Calculated properties

Calculations on ZrSb2 [I4/mcm, #140] with DFT (PBEsol) (remark: without LO-TO splitting) yield a highest Γ-point phonon frequency of 259 cm^-1.
With DFT (PBEsol), we obtain for MoP2 [C2/m, #12] (at 12 GPa) (remark: without LO-TO splitting) a highest Γ-point phonon frequency of 530 cm^-1.
With DFT (PBEsol), we obtain for R-Nb2O5 (remark: without LO-TO splitting) a highest Γ-point phonon frequency of 813 cm^-1. In experiments on it, the highest zone-centre phonon is 995 cm⁻¹ (N, 298 K).
With DFT (PBEsol), we obtain for ScCuRhSi2 [I-4m2, #119] (remark: without LO-TO splitting) a highest Γ-point phonon frequency of 499 cm^-1.
Calculations on Na2CaGeCl6 [R3, #146] with vdW-DF-C09 (remark: without LO-TO splitting) yield a highest Γ-point phonon frequency of 247 cm^-1.
With DFT (PBEsol), we obtain for Ba2Zn2AsSbF2 [P4mm, #99] (uniaxial strain ∥ [100]: -0.5%) (remark: without LO-TO splitting) a highest Γ-point phonon frequency of 254 cm^-1.
With DFT (r2SCAN), we obtain for Mg4BiPN6 [Cm] (remark: without LO-TO splitting) a highest Γ-point phonon frequency of 917 cm^-1.
Calculations on Mn2FeCo [Pmm2, #25] (at 4 GPa) with DFT (PBEsol) (remark: without LO-TO splitting) yield a highest Γ-point phonon frequency of 333 cm^-1.
Calculations on rhombohedral Bi2Te3 [R-3m, #166] with DFT (LDA) (remark: without LO-TO splitting) yield a highest Γ-point phonon frequency of 141 cm^-1. In the lab, it shows a highest zone-centre phonon of 133 cm⁻¹ (rhombohedral, 300 K, Raman).
With DFT (PBEsol), we obtain for Cu2ZnSnS2Se2 [Fmm2, #42] (remark: without LO-TO splitting) a highest Γ-point phonon frequency of 308 cm^-1.
With DFT (PBEsol), we obtain for Sr2LaNbO6 [R-3, #148] (remark: without LO-TO splitting) a highest Γ-point phonon frequency of 746 cm^-1.
Calculations on Ga3Sb3Te4Se2 [P-1] (on the lattice of Ga3Bi3Te4Se2) with DFT (PBEsol) (remark: without LO-TO splitting) yield a highest Γ-point phonon frequency of 138 cm^-1.
With PET-MAD-S 1.6 (machine-learned potential), we obtain for BaAl2AgGe [I4mm, #107] (remark: without LO-TO splitting) a highest Γ-point phonon frequency of 277 cm^-1.
Calculations on YSeI [Pmmn, #59] (using the YSI cell parameters) with r2SCAN+D3(BJ) (remark: without LO-TO splitting) yield a highest Γ-point phonon frequency of 261 cm^-1.
Calculations on LaScGa4 [P6/mmm, #191] with hybrid DFT (HSE06) (remark: without LO-TO splitting) yield a highest Γ-point phonon frequency of 230 cm^-1.
Calculations on 1T-TaTe2 [P-3m1, #164] with HSE06+D3(BJ) (remark: without LO-TO splitting) yield a highest Γ-point phonon frequency of 236 cm^-1.
With PET-MAD-S 1.6 (machine-learned potential), we obtain for FrCu3S2 [P-3m1, #164] (remark: doubtful: it relaxed to a cell whose proportions differ from the given one's by over 8%; without LO-TO splitting) a highest Γ-point phonon frequency of 400 cm^-1.
Calculations on NaLiIn2Te4 [I-4, #82] with DFT (r2SCAN) (remark: without LO-TO splitting) yield a highest Γ-point phonon frequency of 263 cm^-1.
With MACE-MPA-0 (machine-learned potential), we obtain for MnFePtGa [F-43m, #216] (remark: without LO-TO splitting) a highest Γ-point phonon frequency of 221 cm^-1.
With DFT (PBEsol), we obtain for HfSi [Cmcm] (remark: without LO-TO splitting) a highest Γ-point phonon frequency of 419 cm^-1.
With DFT (PBEsol), we obtain for α-Zn2V2O7 ([010]–[100] shear strain: +0.75%) (remark: without LO-TO splitting) a highest Γ-point phonon frequency of 964 cm^-1.
With r2SCAN+D3(BJ), we obtain for SiO2 [C2221] (+1.5% uniaxial strain along [001]) (remark: without LO-TO splitting) a highest Γ-point phonon frequency of 1259 cm^-1. Experimentally, unstrained SiO2 (P42/mnm) has a highest zone-centre phonon of 966.2 cm⁻¹ (Raman).
With DFT (r2SCAN), we obtain for CuAu-ordered Ga0.5Al0.5N ([100]–[001] shear strain: +2.25%) (remark: without LO-TO splitting) a highest Γ-point phonon frequency of 712 cm^-1.
With DFT (PBEsol), we obtain for NbAs [I41md, #109] ([100]–[001] shear strain: +5.4%) (remark: without LO-TO splitting) a highest Γ-point phonon frequency of 284 cm^-1. As measured, unstrained NbAs (body-centred tetragonal, non-centrosymmetric (C4v), I41md) has a highest zone-centre phonon of 275 cm⁻¹ (single crystal, 300 K, Raman spectroscopy).